DFT results

Zn6S5Se (space group No. 6), neutral native S interstitial (S_i), supercell size: 24 atoms, reference: pure elements / r2SCAN+SOC (remark: doubtful: it includes the strain energy of another functional's geometry) / formation energy 2.38 eV
InTlSc2Se4 (space group No. 10) / HSE06 / mixing energy relative to ScInSe2 and ScTlSe2 in the R-3m structure 0.713 meV atom⁻¹
Al2B6N5P3 (space group No. 156), Se replacing P (Se_P) (site 1 of 3), x_Se = 16.7% / r2SCAN / total spin magnetic moment of the cell 0.976 μB / maximum atom-resolved spin moment 0.332 μB
V4CrMn3 (space group P4/mmm), (110) surface, 10.1 Å film / HSE06 / work function Φ 4.92 eV
Zn2RbCsP2(11-20) surface (space group No. 164), 4.1 Å thick / r2SCAN / IP 2.96 eV
NiCoCr6Nb2Ta2 (space group No. 10) / PBEsol / average distance between Ni and its 6 nearest neighbours 2.468 Å
Hf3Ge2 (space group No. 127), Be replacing Ge (Be_Ge), on 1 of 12 sublattice sites / OFR2 / electronic DOS in a window of about ±0.4 eV centered on the Fermi energy 0.678 states/eV per atom
RhCuF6 (space group No. 163), O replacing F (O_F), x_O = 8.33% / r2SCAN (remark: doubtful: the cells may be in different spin or electronic states, so their differences needn't come from the stated change) / total spin magnetic moment of the cell 3 μB / maximum atom-resolved spin moment 0.881 μB
Ti4P5 (space group No. 87) / TPSS / heat of formation -0.95 eV/atom
Ca2Cu4AlGe3 (space group C222), Co substituting for Cu (site 2 of 3), 1 in 12 / PBEsol / electronic DOS in a window of about ±0.4 eV centered on the Fermi energy 0.433 states/eV per atom / spin polarisation near the Fermi level -1.98 % / total spin magnetic moment of the cell 0.519 μB / maximum atom-resolved spin moment 0.411 μB
VNbSb4(010) surface (space group No. 8), 7.2 Å thick / PBEsol / surface energy 1.38 J m-2
AuZn5 (space group P21/m), (010) surface, 16.0 Å film / HSE06 / work function Φ 4.05 eV
Bi5SbTe4S5 (space group No. 8) / MACE-MPA-0+D3(BJ) (machine-learned potential) / heat of formation -0.34 eV/atom
AlMnNb6 (space group No. 200), Co replacing Mn (Co_Mn), on 1 of 4 sublattice sites / r2SCAN / energy of substitution -0.39 eV
Al4Hf8CN3 (space group No. 164), neutral Hf vacancy (V_Hf) (site 4 of 4), supercell size: 48 atoms, reference: pure elements / PBEsol / formation energy 3.55 eV
NiAuSn2 (space group Pmmn) / HSE06 (remark: doubtful: it includes the strain energy of another functional's geometry) / heat of formation -0.15 eV/atom
TlCNS(010) surface (space group No. 57), 13.3 Å thick / HSE06 / electron affinity χ 3.31 eV
VNi (space group P4/mmm), (110) surface, 10.6 Å film / PBEsol / surface energy 2.99 J m-2
Pt5Rh2Fe2(010) surface (space group No. 69), 11.4 Å thick / BEEF-vdW / electronic DOS in a window of about ±0.2 eV centered on the Fermi energy 1.098 states/eV per atom / spin polarisation near the Fermi level -18.54 % / maximum atom-resolved spin moment 3.156 μB
GaFeZr4(110) surface (space group No. 124), 9.1 Å thick / HSE06 / electronic DOS in a window of about ±0.2 eV centered on the Fermi energy 0.585 states/eV per atom
Sn3PbS4 (space group No. 6), Br replacing S (Br_S) (site 3 of 4), on 1 of 16 sublattice sites / HSE06 (remark: doubtful: it includes the strain energy of another functional's geometry) / energy of substitution 0.59 eV
Ir3HfY2 (space group No. 123) / PBEsol / electronic DOS in a window of about ±0.4 eV centered on the Fermi energy 0.525 states/eV per atom
c-zirconium(IV) nitride (space group No. 220) / PET-MAD-S 1.6 (machine-learned potential) / average volume per atom 11.2 Å^3/atom [experiment: volume 10.94 Å³/atom (diffraction)]
hexagonal tantalum disilicide, Sb replacing Ta (Sb_Ta), x_Sb = 16.7% / r2SCAN / electronic DOS in a window of about ±0.4 eV centered on the Fermi energy 0.249 states/eV per atom